Relaxed structures from a DFT study of Ru on Ge's site in GeSe2 (I-42d)

They can include metastable forms and reference structures, such as a clean host or a free molecule. Learned potentials proposed many of the starting structures, and made any amorphous part.

A periodic cell (Ge31RuSe64), relaxed in r2SCAN+rVV10:
96
Lattice="0 -11.5864 -9.6418 -11.5864 0 -9.6418 11.5864 0 -9.6418" pbc="T T T"
Se -1.445 -10.121 -25.323
Ge -2.89 -8.692 -24.108
Se -4.328 -10.136 -22.899
Se 1.46 -10.129 -22.901
Se -1.461 -7.239 -22.899
Ge 2.894 -11.583 -21.697
Ge 2.896 -5.792 -21.688
Se -7.255 -10.156 -20.492
Se -1.448 -10.147 -20.491
Se 4.339 -10.147 -20.488
Se -4.345 -7.228 -20.498
Se 1.446 -7.234 -20.494
Se -1.441 -4.351 -20.49
Ge -5.79 -11.581 -19.292
Ge 0.002 -11.584 -19.288
Ge 0.006 -5.791 -19.286
Se -10.177 -10.139 -18.134
Se -4.354 -10.134 -18.085
Se 1.437 -10.135 -18.082
Se 7.235 -10.145 -18.085
Se -7.233 -7.244 -18.094
Se -1.435 -7.239 -18.087
Se 4.36 -7.238 -18.073
Se -4.353 -4.33 -18.1
Se 1.432 -4.332 -18.083
Se -1.407 -1.448 -18.135
Ge -11.557 -8.674 -16.856
Ge -5.797 -8.69 -16.882
Ge -0.002 -8.689 -16.877
Ge 5.801 -8.689 -16.877
Ge -0.025 -2.913 -16.856
Se -7.27 -10.121 -15.693
Se -1.457 -10.121 -15.675
Se 4.341 -10.12 -15.682
Se 1.442 -7.251 -15.67
Se 7.241 -7.252 -15.663
Se -4.354 -7.241 -15.684
Se -7.235 -4.339 -15.687
Se 4.345 -4.331 -15.667
Se -4.32 -1.46 -15.689
Se 1.441 -1.464 -15.673
Se -10.138 -7.217 -15.635
Se -1.447 -4.366 -15.633
Ge -8.691 -8.676 -14.461
Ge -2.909 -8.682 -14.475
Ge 2.895 -8.687 -14.469
Ge -2.897 -2.905 -14.461
Ge 2.894 -2.89 -14.465
Se -4.369 -10.121 -13.291
Se 1.469 -10.138 -13.258
Se -7.247 -7.233 -13.255
Se 4.334 -7.234 -13.269
Se 1.464 -4.339 -13.253
Se 7.254 -4.34 -13.263
Se -7.221 -1.454 -13.291
Se -1.46 -1.453 -13.261
Se 4.333 -1.443 -13.261
Se -1.466 -7.262 -13.238
Se -10.119 -4.316 -13.236
Se -4.338 -4.346 -13.249
Ge -2.915 -11.553 -12.079
Ge 2.896 -5.796 -12.052
Ge 8.69 -5.786 -12.054
Ge -8.674 -0.025 -12.077
Ge -2.893 -0.001 -12.054
Ge -2.897 -5.791 -12.043
Se 1.438 -7.232 -10.851
Se 4.341 -4.352 -10.851
Se 1.447 -1.436 -10.854
Se 7.252 -1.424 -10.856
Se -1.449 -10.175 -10.799
Se -4.344 -7.23 -10.843
Se -7.248 -4.354 -10.838
Se -1.448 -4.349 -10.847
Se -10.147 -1.4 -10.802
Se -4.342 -1.436 -10.848
Ge 5.794 -5.79 -9.654
Ge 5.792 -0.001 -9.65
Ru -0.004 -11.582 -9.645
Ge -5.793 -5.791 -9.639
Ge -0.004 -5.791 -9.643
Se -1.427 -7.25 -8.436
Se -4.359 -4.34 -8.436
Se 1.434 -4.339 -8.443
Se -7.232 -1.436 -8.441
Se -1.434 -1.443 -8.436
Se 4.354 -1.444 -8.441
Ge -5.8 -2.893 -7.234
Ge 0.002 -2.892 -7.231
Ge 5.796 -2.89 -7.241
Se -1.446 -4.329 -6.028
Se -4.347 -1.456 -6.036
Se 1.456 -1.458 -6.029
Ge -2.897 -2.889 -4.828
Ge 2.911 -2.898 -4.832
Se -1.469 -1.44 -3.618

A periodic cell (Ge31RuSe64, charge +2), relaxed in r2SCAN+rVV10:
96
Lattice="0 -11.5864 -9.6418 -11.5864 0 -9.6418 11.5864 0 -9.6418" pbc="T T T"
Se -1.409 -10.118 -25.226
Ge 2.895 -8.684 -24.095
Se -4.342 -10.157 -22.907
Se 1.462 -10.131 -22.885
Se -1.468 -7.231 -22.887
Se 4.377 -10.15 -20.501
Se -1.454 -10.146 -20.488
Se -4.338 -7.231 -20.491
Se 1.456 -7.231 -20.496
Se -1.43 -4.333 -20.501
Se -7.321 -10.135 -20.422
Ge 0.007 -5.79 -19.304
Se 1.457 -4.273 -18.16
Se 7.253 -10.152 -18.072
Se -4.366 -10.139 -18.088
Se 1.437 -10.135 -18.084
Se -7.236 -7.237 -18.086
Se -1.431 -7.206 -18.071
Se 4.364 -7.247 -18.084
Se -4.35 -4.348 -18.09
Se -10.207 -10.24 -18.047
Se -1.375 -1.356 -18.046
Ge -5.807 -8.697 -16.884
Ge -0.003 -8.688 -16.885
Ge 5.809 -8.683 -16.882
Ge -5.775 -2.893 -16.881
Ge 5.778 -2.902 -16.884
Ge 11.558 -8.637 -16.812
Ge 0.033 -2.96 -16.815
Se -7.293 -10.135 -15.706
Se -1.465 -10.132 -15.695
Se 4.349 -10.124 -15.694
Se -4.374 -7.252 -15.668
Se -10.114 -7.218 -15.674
Se 1.421 -7.241 -15.657
Se 7.252 -7.24 -15.679
Se -1.47 -4.379 -15.679
Se -7.211 -4.336 -15.667
Se 4.335 -4.346 -15.683
Se -4.288 -1.457 -15.701
Se 1.406 -1.474 -15.584
Ge -2.909 -8.694 -14.489
Ge 2.919 -8.664 -14.499
Ge -2.889 -2.912 -14.455
Ge 8.665 -8.67 -14.437
Ge 2.922 -2.92 -14.436
Se 1.477 -10.168 -13.337
Se -4.375 -10.102 -13.254
Se -7.251 -7.215 -13.282
Se -4.331 -4.374 -13.277
Se -7.214 -1.477 -13.259
Se 4.343 -1.43 -13.268
Se -1.463 -7.297 -13.226
Se 4.345 -7.253 -13.248
Se 1.466 -4.354 -13.239
Se -10.121 -4.29 -13.225
Se 7.243 -4.328 -13.245
Se -1.458 -1.461 -13.245
Ge 2.953 -11.562 -12.12
Ge 8.629 -0.023 -12.119
Ge -8.687 -5.784 -12.048
Ge -2.895 -5.805 -12.043
Ge 2.904 -5.812 -12.041
Ge 8.68 -5.777 -12.043
Ge -2.899 -0.004 -12.043
Ge 2.901 -0.002 -12.038
Se -1.359 -10.202 -10.88
Se 1.431 -7.259 -10.857
Se -7.234 -4.35 -10.851
Se -10.234 -1.383 -10.883
Se -4.382 -1.44 -10.87
Se -4.35 -7.239 -10.849
Se -1.453 -4.36 -10.843
Se 4.333 -4.36 -10.841
Se 7.313 -1.45 -10.782
Se 1.453 -1.444 -10.845
Ge -0.003 -5.802 -9.654
Ge 5.795 -5.795 -9.653
Ge -5.791 -5.793 -9.645
Ge -5.803 0.001 -9.643
Ge 0.001 -0.001 -9.647
Ge 5.802 -0.002 -9.634
Se -1.452 -7.317 -8.508
Se 1.43 -4.381 -8.422
Se -4.363 -4.336 -8.445
Se -1.437 -1.451 -8.439
Se -7.254 -1.433 -8.433
Se 4.366 -1.447 -8.434
Ge 0.001 -2.9 -7.239
Se -1.427 -4.345 -6.015
Se -4.356 -1.458 -6.048
Se 1.461 -1.455 -6.046
Ge -2.919 -2.917 -4.857
Ge 2.91 -2.893 -4.847
Se -1.48 -1.408 -3.7
Ru -0.002 0 -0.009

A periodic cell (Ge31RuSe64, charge -3, atomic moments summing to 0.8 μB), relaxed in r2SCAN+rVV10:
96
Lattice="0 -11.5864 -9.6418 -11.5864 0 -9.6418 11.5864 0 -9.6418" pbc="T T T"
Se -1.446 -10.132 -25.358
Ge -2.86 -8.7 -24.12
Se -4.3 -10.12 -22.855
Se 1.493 -10.116 -22.908
Se -1.415 -7.255 -22.895
Ge -2.839 -11.563 -21.679
Ge 2.932 -11.551 -21.686
Ge -2.824 -5.791 -21.673
Se -7.242 -10.291 -20.585
Se -1.398 -10.124 -20.458
Se 4.35 -10.117 -20.453
Se -4.289 -7.21 -20.468
Se 1.476 -7.219 -20.488
Se -1.37 -4.344 -20.474
Ge -5.736 -11.557 -19.295
Ge 5.848 -11.554 -19.284
Ge -5.738 -5.751 -19.289
Ge 5.824 -5.8 -19.261
Ge 0.063 -11.538 -19.233
Ge 0.032 -5.806 -19.23
Se -10.184 -10.221 -18.278
Se -1.238 -1.269 -18.246
Se -4.306 -10.111 -18.069
Se 7.238 -10.031 -18.128
Se -1.399 -7.315 -18.099
Se -7.179 -7.245 -18.129
Se -4.28 -4.324 -18.084
Se 1.486 -10.121 -17.999
Se 4.372 -7.18 -18.016
Se 1.434 -4.466 -17.904
Ge -11.527 -8.76 -16.978
Ge -0.031 -2.802 -16.977
Ge -5.767 -8.676 -16.881
Ge -5.722 -2.872 -16.89
Ge 5.746 -8.722 -16.801
Ge 0.097 -8.609 -16.77
Se -7.182 -4.368 -15.774
Se -7.258 -10.108 -15.716
Se -10.152 -7.259 -15.681
Se 7.29 -7.261 -15.686
Se -4.316 -7.241 -15.679
Se -4.287 -1.431 -15.676
Se 1.501 -1.43 -15.742
Se -1.372 -10.092 -15.625
Se 1.578 -7.27 -15.6
Se -1.371 -4.278 -15.641
Se 4.427 -4.282 -15.63
Se 4.379 -10.079 -15.523
Ge -8.681 -8.654 -14.49
Ge -2.879 -8.692 -14.453
Ge -8.586 -2.94 -14.508
Ge -2.845 -2.875 -14.469
Ge 2.915 -2.837 -14.486
Ge 8.779 -2.843 -14.341
Ge 2.791 -8.836 -14.038
Se 4.405 -7.045 -13.39
Se -7.168 -1.432 -13.424
Se -4.346 -10.159 -13.344
Se -1.45 -7.192 -13.301
Se -10.059 -4.354 -13.3
Se -1.412 -1.421 -13.254
Se 4.363 -1.401 -13.262
Se -7.229 -7.244 -13.246
Se 7.315 -4.367 -13.246
Se -4.304 -4.284 -13.228
Se 1.516 -4.249 -13.205
Se 0.943 -10.766 -12.293
Ge -2.88 -5.779 -12.059
Ge 3.006 -5.738 -12.081
Ge -2.886 -11.468 -11.965
Ge -8.654 -5.779 -12.033
Ge -8.692 -0.425 -11.849
Se 1.527 -7.208 -10.901
Se -1.396 -4.358 -10.872
Se 7.166 -1.417 -10.948
Se -4.302 -7.229 -10.836
Se -7.202 -4.341 -10.827
Se 4.372 -4.291 -10.773
Se -4.25 -1.423 -10.803
Se 1.472 -1.398 -10.839
Se -1.733 -10.07 -10.549
Se -9.724 -1.831 -10.326
Ge 0.049 -5.814 -9.673
Se 1.456 -4.317 -8.47
Se -1.399 -7.18 -8.411
Se -4.291 -4.35 -8.437
Se -7.109 -1.424 -8.381
Se -1.389 -1.425 -8.421
Se 4.416 -1.397 -8.4
Ge -5.677 -2.873 -7.188
Ge 0.028 -2.893 -7.215
Se -1.416 -4.301 -5.979
Se 1.527 -1.487 -6.042
Se -4.248 -1.443 -5.959
Se -1.383 -1.38 -3.486
Ru 0.25 -0.008 -0.475

A periodic cell (Ge31RuSe64, charge -1, atomic moments summing to 0.8 μB), relaxed in r2SCAN+rVV10:
96
Lattice="0 -11.5864 -9.6418 -11.5864 0 -9.6418 11.5864 0 -9.6418" pbc="T T T"
Se -1.464 -10.134 -25.366
Ge -2.881 -8.71 -24.125
Se -4.326 -10.135 -22.891
Se 1.456 -10.133 -22.918
Se -1.452 -7.245 -22.92
Ge 2.887 -11.581 -21.706
Ge -2.877 -5.792 -21.705
Se -7.199 -10.185 -20.526
Se -1.442 -10.149 -20.494
Se 4.308 -10.136 -20.481
Se -4.341 -7.227 -20.514
Se 1.444 -7.231 -20.515
Se -1.435 -4.356 -20.489
Ge 5.769 -11.578 -19.295
Ge 0.019 -5.79 -19.283
Se -10.224 -10.189 -18.221
Se -1.361 -1.397 -18.22
Se -4.346 -10.134 -18.075
Se 1.435 -10.139 -18.074
Se 7.204 -10.133 -18.078
Se -1.425 -7.252 -18.093
Se -7.239 -7.249 -18.126
Se 4.35 -7.235 -18.071
Se -4.348 -4.332 -18.13
Se 1.447 -4.373 -18.049
Ge -5.809 -8.687 -16.899
Ge -0.003 -8.693 -16.863
Ge 5.772 -8.693 -16.854
Ge -0.036 -2.868 -16.932
Ge 5.814 -2.898 -16.855
Se -7.283 -10.123 -15.72
Se -1.464 -10.119 -15.667
Se 4.332 -10.143 -15.652
Se 7.23 -7.261 -15.654
Se -10.161 -7.247 -15.668
Se -4.362 -7.231 -15.718
Se -7.226 -4.351 -15.72
Se -1.432 -4.339 -15.67
Se 4.352 -4.329 -15.659
Se -4.306 -1.462 -15.718
Se 1.462 -1.456 -15.723
Se 1.448 -7.279 -15.637
Ge -8.7 -8.676 -14.487
Ge -2.936 -8.674 -14.488
Ge -8.648 -2.909 -14.486
Ge -2.887 -2.908 -14.485
Ge 2.881 -2.879 -14.484
Ge 2.866 -8.744 -14.419
Se -4.409 -10.128 -13.361
Se -7.173 -1.458 -13.357
Se -7.25 -7.255 -13.26
Se 4.309 -7.262 -13.253
Se -1.486 -7.238 -13.281
Se -10.1 -4.345 -13.279
Se -4.34 -4.324 -13.254
Se 1.453 -4.34 -13.273
Se 7.278 -4.322 -13.252
Se -1.455 -1.45 -13.278
Se 4.326 -1.448 -13.256
Se 1.479 -10.204 -13.173
Ge -8.677 -5.792 -12.058
Ge -2.912 -5.792 -12.059
Ge 2.878 -5.795 -12.062
Ge -2.885 -0.005 -12.062
Ge -2.952 -11.463 -12.031
Ge -8.63 -0.123 -12.028
Se -1.45 -4.355 -10.868
Se 4.338 -4.358 -10.87
Se 1.442 -1.436 -10.855
Se 7.2 -1.401 -10.891
Se -4.347 -7.236 -10.845
Se 1.433 -7.231 -10.85
Se -7.244 -4.35 -10.839
Se -4.307 -1.449 -10.837
Se -1.62 -10.042 -10.725
Se -9.968 -1.54 -10.726
Ru -0.001 -11.585 -9.881
Ge 5.794 -5.792 -9.669
Ge -5.794 -5.794 -9.642
Ge -0.018 -5.796 -9.642
Ge -5.765 -0.006 -9.647
Ge 0.002 0.001 -9.642
Se 1.425 -4.332 -8.455
Se -1.446 -7.21 -8.405
Se -4.35 -4.355 -8.431
Se -7.202 -1.45 -8.43
Se -1.432 -1.443 -8.428
Se 4.349 -1.446 -8.434
Ge 0.035 -8.72 -7.291
Ge 5.808 -2.897 -7.258
Ge 0.005 -2.893 -7.221
Se -1.448 -4.309 -6.001
Se 1.463 -1.467 -6.022
Se -4.334 -1.447 -6.011
Ge -2.864 -2.845 -4.78
Se -1.477 -1.38 -3.54

A periodic cell (Ge31RuSe64, charge +1, atomic moments summing to 0.8 μB), relaxed in r2SCAN+rVV10:
96
Lattice="0 -11.5864 -9.6418 -11.5864 0 -9.6418 11.5864 0 -9.6418" pbc="T T T"
Se -1.435 -10.106 -25.276
Ge 2.891 -8.681 -24.098
Se -4.34 -10.143 -22.905
Se 1.454 -10.129 -22.895
Se -1.459 -7.227 -22.887
Ge -2.893 -11.585 -21.701
Se 4.357 -10.154 -20.499
Se -7.276 -10.135 -20.453
Se -1.45 -10.15 -20.492
Se -4.34 -7.222 -20.491
Se 1.455 -7.231 -20.496
Se -1.433 -4.343 -20.496
Ge -5.793 -11.58 -19.283
Ge 0.001 -11.585 -19.284
Ge 5.794 -11.585 -19.279
Ge 0.008 -5.793 -19.295
Ge 5.795 -5.788 -19.275
Se -10.194 -10.186 -18.08
Se -4.352 -10.131 -18.088
Se 1.439 -10.134 -18.081
Se 7.245 -10.147 -18.077
Se -7.234 -7.238 -18.085
Se -1.43 -7.222 -18.073
Se 4.36 -7.244 -18.082
Se -4.35 -4.34 -18.09
Se 1.456 -4.311 -18.126
Se -1.386 -1.396 -18.078
Ge -5.801 -8.694 -16.885
Ge 0 -8.69 -16.877
Ge 5.809 -8.679 -16.881
Ge 5.777 -2.9 -16.883
Ge 11.571 -8.643 -16.839
Ge 0.022 -2.944 -16.841
Se -7.28 -10.125 -15.697
Se -1.459 -10.128 -15.679
Se 4.351 -10.119 -15.692
Se -4.364 -7.252 -15.668
Se -10.128 -7.219 -15.662
Se 1.434 -7.241 -15.666
Se 7.248 -7.243 -15.666
Se -1.455 -4.37 -15.668
Se -7.224 -4.327 -15.667
Se 4.339 -4.337 -15.671
Se -4.303 -1.462 -15.693
Se 1.436 -1.478 -15.633
Ge -2.906 -8.691 -14.476
Ge 2.911 -8.673 -14.491
Ge -2.884 -2.906 -14.458
Ge 8.681 -8.672 -14.439
Ge 2.91 -2.909 -14.439
Se -4.372 -10.113 -13.262
Se 1.477 -10.144 -13.298
Se -7.249 -7.223 -13.273
Se 4.343 -7.243 -13.263
Se -4.332 -4.358 -13.27
Se 7.242 -4.331 -13.256
Se -7.215 -1.46 -13.262
Se -1.45 -1.454 -13.257
Se 4.345 -1.437 -13.263
Se -1.458 -7.277 -13.236
Se -10.125 -4.301 -13.231
Se 1.462 -4.35 -13.24
Ge 2.943 -11.566 -12.097
Ge -8.689 -5.787 -12.053
Ge 8.683 -5.775 -12.052
Ge 2.895 -0.001 -12.055
Ge -2.894 -5.796 -12.05
Ge 2.903 -5.807 -12.05
Se 1.431 -7.239 -10.852
Se -10.193 -1.381 -10.856
Se -4.361 -1.427 -10.863
Se 1.449 -1.436 -10.85
Se -1.396 -10.197 -10.85
Se -4.346 -7.223 -10.844
Se -7.24 -4.357 -10.846
Se -1.454 -4.352 -10.846
Se 4.334 -4.359 -10.842
Se 7.278 -1.441 -10.811
Ru 0.001 -11.583 -9.642
Ge -0.004 -5.788 -9.646
Ge 5.794 -5.79 -9.648
Se -1.45 -7.271 -8.476
Se 1.435 -4.357 -8.429
Se -4.355 -4.332 -8.442
Se -7.245 -1.43 -8.437
Se -1.438 -1.445 -8.435
Se 4.355 -1.446 -8.438
Ge 0 -2.893 -7.234
Ge 5.803 -2.889 -7.242
Se -1.44 -4.335 -6.024
Se -4.355 -1.46 -6.047
Se 1.457 -1.454 -6.034
Ge -2.912 -2.903 -4.845
Ge 2.908 -2.887 -4.83
Se -1.478 -1.427 -3.658
Ge -2.944 -0.008 -2.455

A periodic cell (Ge15RuSe32, charge -3, atomic moments summing to 0.8 μB), relaxed in r2SCAN+rVV10 with forces of up to 0.12 eV/Å left:
48
Lattice="-11.5864 0 0 0 -11.5864 0 -5.7932 -5.7932 9.6418" pbc="T T T"
Ge -5.779 -0.032 0.011
Ge -11.561 -5.807 0.085
Ru -11.566 -11.825 0.518
Se -1.801 -1.82 0.744
Se -10.102 -9.784 0.94
Se -4.25 -4.33 1.129
Se -4.298 -10.184 1.213
Se -7.136 -7.24 1.158
Se -1.438 -7.165 1.343
Se -7.162 -1.48 1.301
Se -10.304 -4.301 1.39
Ge -12.009 -2.844 2.312
Ge -11.482 -8.663 2.409
Ge -5.737 -8.701 2.391
Ge -5.703 -2.977 2.451
Se -10.757 -12.469 2.714
Se -4.231 -13.082 3.607
Se -12.962 -10.129 3.646
Se -7.203 -10.11 3.605
Se -4.318 -7.239 3.591
Se -7.018 -4.405 3.713
Se -10.147 -7.208 3.762
Se -12.979 -4.356 3.908
Ge -8.727 -2.75 4.51
Ge -14.43 -8.666 4.796
Ge -8.638 -8.668 4.848
Ge -14.525 -14.527 4.967
Se -9.986 -10.275 5.976
Se -4.32 -10.057 6.042
Se -13.059 -7.2 6.024
Se -9.93 -4.33 5.999
Se -7.12 -13.198 6.062
Se -13.089 -13.001 6.117
Se -7.224 -7.306 6.143
Se -4.38 -4.295 6.257
Ge -8.509 -11.727 7.166
Ge -14.484 -11.484 7.297
Ge -8.607 -5.706 7.326
Ge -14.534 -5.853 7.381
Se -10.235 -7.221 8.321
Se -10.088 -13.057 8.386
Se -7.16 -10.222 8.399
Se -13.031 -15.95 8.505
Se -12.956 -10.084 8.466
Se -7.04 -16.143 8.617
Se -15.785 -12.985 8.58
Se -15.965 -7.202 8.69
Ge -11.485 -11.577 9.596

A periodic cell (Ge15RuSe32, charge +2), relaxed in HSE06 with forces of up to 0.14 eV/Å left:
48
Lattice="-11.5864 0 0 0 -11.5864 0 -5.7932 -5.7932 9.6418" pbc="T T T"
Ge -5.806 -11.578 0.001
Ge -5.795 -5.79 0
Se -1.437 -7.302 1.137
Se -10.232 -10.271 1.242
Se -4.367 -10.15 1.198
Se -7.218 -7.249 1.196
Se -10.146 -4.314 1.162
Se -4.38 -4.336 1.208
Se -7.244 -1.433 1.185
Se -1.376 -1.374 1.215
Ge -5.785 -8.677 2.399
Ge -5.801 -2.873 2.389
Ge -11.623 -8.645 2.469
Ge -11.551 -2.953 2.457
Se -4.313 -13.024 3.556
Se -7.229 -10.119 3.599
Se -10.11 -7.25 3.588
Se -4.322 -7.273 3.607
Se -13.078 -4.341 3.575
Se -7.228 -4.297 3.623
Se -10.167 -13.061 3.665
Se -12.981 -10.131 3.69
Ge -8.662 -14.468 4.842
Ge -2.909 -14.457 4.789
Ge -8.681 -8.702 4.803
Ge -2.911 -8.706 4.833
Se -4.336 -4.377 5.939
Se -13.069 -13.052 6.028
Se -10.099 -10.137 6.018
Se -7.277 -7.185 5.969
Se -10.139 -4.291 6.049
Se -7.242 -13.063 6.089
Se -4.334 -10.136 6.052
Se -13.051 -7.28 6.058
Ge -14.48 -11.595 7.242
Ge -8.676 -11.566 7.248
Ge -8.755 -5.813 7.184
Ge -14.44 -5.746 7.16
Se -7.145 -16.012 8.445
Se -15.929 -13.028 8.445
Se -10.118 -12.993 8.443
Se -13.031 -10.168 8.427
Se -7.205 -10.14 8.443
Se -16.043 -7.154 8.365
Se -13.097 -15.934 8.487
Se -10.107 -7.224 8.484
Ge -17.367 -11.592 9.634
Ru -5.794 -5.814 9.638

A periodic cell (Ge15RuSe32, charge +1, net moment 1 μB), relaxed in HSE06:
48
Lattice="-11.5864 0 0 0 -11.5864 0 -5.7932 -5.7932 9.6418" pbc="T T T"
Ge -5.796 -11.575 0.006
Ge -5.795 -5.788 0.002
Ru -11.579 -0.009 0
Se -10.22 -10.198 1.204
Se -4.356 -10.15 1.212
Se -1.434 -7.259 1.169
Se -7.214 -7.249 1.201
Se -10.143 -4.322 1.169
Se -4.373 -4.337 1.205
Se -7.23 -1.433 1.195
Se -1.373 -1.402 1.189
Ge -5.782 -8.684 2.404
Ge -11.61 -8.648 2.442
Ge -11.559 -2.929 2.43
Ge -5.795 -2.878 2.397
Se -10.132 -13.06 3.622
Se -4.302 -13.036 3.559
Se -7.24 -10.103 3.609
Se -4.332 -7.266 3.613
Se -10.128 -7.246 3.608
Se -13.04 -4.329 3.606
Se -7.22 -4.298 3.631
Se -13.009 -10.106 3.655
Ge -8.677 -14.472 4.835
Ge -2.896 -14.468 4.799
Ge -14.485 -8.688 4.835
Ge -8.687 -8.683 4.816
Se -13.056 -13.037 6.019
Se -10.107 -10.137 6.015
Se -13.035 -7.252 6.032
Se -7.266 -7.215 6.003
Se -10.127 -4.318 6.037
Se -4.317 -4.347 5.987
Se -7.25 -13.061 6.074
Se -4.328 -10.121 6.05
Ge -14.482 -11.594 7.228
Ge -8.681 -11.57 7.234
Ge -14.441 -5.759 7.187
Ge -8.72 -5.799 7.205
Se -15.938 -13.012 8.436
Se -10.124 -12.991 8.441
Se -13.037 -10.171 8.431
Se -7.22 -10.146 8.431
Se -15.977 -7.149 8.419
Se -7.18 -16.002 8.469
Se -13.05 -15.936 8.459
Se -10.109 -7.209 8.474
Ge -17.374 -11.58 9.637

A periodic cell (Ge15RuSe32, charge -2), relaxed in HSE06:
48
Lattice="-11.5864 0 0 0 -11.5864 0 -5.7932 -5.7932 9.6418" pbc="T T T"
Ge -5.793 -5.728 0.061
Se -1.191 -1.231 0.862
Se -10.211 -10.157 0.978
Se -4.357 -10.017 1.117
Se -7.258 -7.212 1.194
Se -1.469 -7.247 1.151
Se -10.228 -4.445 1.31
Se -4.338 -4.341 1.296
Se -7.113 -1.381 1.268
Ge -11.611 -8.751 2.278
Ge -11.677 -2.773 2.27
Ge -5.859 -8.709 2.381
Ge -5.676 -2.781 2.509
Se -10.068 -13.022 3.446
Se -13.074 -10.197 3.467
Se -7.311 -10.118 3.615
Se -10.205 -7.309 3.558
Se -4.353 -7.317 3.563
Se -13.049 -4.109 3.625
Se -4.226 -12.988 3.672
Se -7.151 -4.23 3.671
Ge -2.852 -8.74 4.725
Ge -8.744 -14.448 4.772
Ge -8.736 -8.658 4.815
Ge -14.647 -14.587 5.144
Se -13.001 -7.185 5.742
Se -10.165 -4.381 5.883
Se -7.326 -13.014 6.019
Se -13.054 -12.901 5.985
Se -10.151 -10.112 6.035
Se -7.292 -7.192 5.983
Se -4.28 -10.034 6.078
Se -4.796 -5.026 6.943
Ge -14.429 -11.521 7.245
Ge -8.71 -11.546 7.236
Ge -8.701 -5.694 7.227
Ge -14.399 -6.215 7.394
Se -13.025 -16.088 8.315
Se -10.181 -7.214 8.315
Se -15.94 -12.963 8.368
Se -7.229 -10.125 8.412
Se -10.131 -12.948 8.493
Se -13.065 -10.089 8.553
Se -7.516 -15.906 8.654
Se -15.494 -7.547 8.941
Ru -17.054 -5.724 9.119
Ge -5.813 -11.582 9.629
Ge -11.518 -5.778 9.602

A periodic cell (Ge15RuSe32, charge -3, net moment 1 μB), relaxed in HSE06:
48
Lattice="-11.5864 0 0 0 -11.5864 0 -5.7932 -5.7932 9.6418" pbc="T T T"
Ge -5.788 -5.704 0.085
Se -10.223 -10.203 0.916
Se -1.237 -1.27 0.98
Se -4.391 -10.016 1.072
Se -1.428 -7.248 1.132
Se -7.261 -7.195 1.205
Se -10.219 -4.456 1.306
Se -4.316 -4.343 1.329
Se -7.092 -1.418 1.268
Ge -11.586 -8.811 2.222
Ge -11.687 -2.804 2.308
Ge -5.875 -8.722 2.373
Ge -5.614 -2.738 2.543
Se -10.044 -13.035 3.433
Se -13.099 -10.195 3.425
Se -10.224 -7.354 3.544
Se -4.364 -7.326 3.538
Se -7.317 -10.129 3.623
Se -4.157 -12.934 3.669
Se -7.102 -4.21 3.682
Se -13.005 -4.122 3.697
Ge -2.844 -8.73 4.702
Ge -8.738 -8.662 4.824
Ge -8.73 -2.867 4.763
Ge -14.553 -14.502 5.215
Se -13.054 -7.155 5.749
Se -10.168 -4.399 5.834
Se -7.33 -13.031 6.046
Se -12.946 -12.747 5.955
Se -10.147 -10.136 6.036
Se -7.29 -7.184 5.989
Se -4.258 -10.031 6.063
Se -4.888 -5.002 6.927
Ge -14.38 -11.477 7.245
Ge -8.729 -5.694 7.22
Ge -8.701 -11.547 7.258
Ge -14.526 -6.211 7.389
Se -13.078 -16.105 8.293
Se -15.884 -12.969 8.333
Se -10.214 -7.225 8.283
Se -7.199 -10.126 8.406
Se -10.12 -12.938 8.533
Se -13.067 -10.043 8.612
Se -7.584 -15.913 8.665
Se -15.503 -7.577 8.968
Ru -5.588 -5.808 9.09
Ge -5.769 -11.598 9.603
Ge -11.559 -5.786 9.567

A periodic cell (Ge15RuSe32, charge -4), relaxed in HSE06 with forces of up to 0.14 eV/Å left:
48
Lattice="-11.5864 0 0 0 -11.5864 0 -5.7932 -5.7932 9.6418" pbc="T T T"
Ge -5.786 -5.71 0.101
Se -10.231 -10.219 0.802
Se -4.407 -10.028 1.048
Se -1.26 -1.231 1.044
Se -1.383 -7.262 1.174
Se -7.265 -7.198 1.218
Se -7.087 -1.438 1.241
Se -10.244 -4.43 1.333
Se -4.302 -4.349 1.335
Ge -11.511 -8.886 2.189
Ge -11.735 -2.772 2.335
Ge -5.883 -8.745 2.373
Ge -5.601 -2.731 2.538
Se -10.045 -13.02 3.429
Se -13.114 -10.205 3.387
Se -4.372 -7.345 3.522
Se -10.212 -7.397 3.558
Se -7.116 -4.197 3.649
Se -4.179 -12.938 3.714
Se -7.303 -10.129 3.663
Se -13.013 -4.105 3.755
Ge -8.731 -14.439 4.749
Ge -2.828 -8.738 4.681
Ge -8.71 -8.645 4.876
Ge -14.52 -14.461 5.302
Se -13.067 -7.156 5.742
Se -10.166 -4.404 5.793
Se -12.896 -12.672 5.971
Se -10.135 -10.155 6.049
Se -4.25 -10.04 6.045
Se -7.236 -7.14 6.016
Se -7.321 -13.045 6.06
Se -4.915 -4.991 6.832
Ge -8.719 -5.653 7.213
Ge -8.696 -11.567 7.276
Ge -14.37 -11.449 7.26
Ge -14.599 -6.213 7.363
Se -10.214 -7.206 8.244
Se -13.107 -16.115 8.263
Se -15.854 -12.968 8.346
Se -7.195 -10.147 8.422
Se -10.107 -12.952 8.569
Se -7.59 -15.892 8.667
Se -13.073 -10.03 8.664
Se -15.528 -7.607 8.933
Ru -5.67 -5.87 9.019
Ge -11.582 -5.785 9.529
Ge -17.34 -11.609 9.629
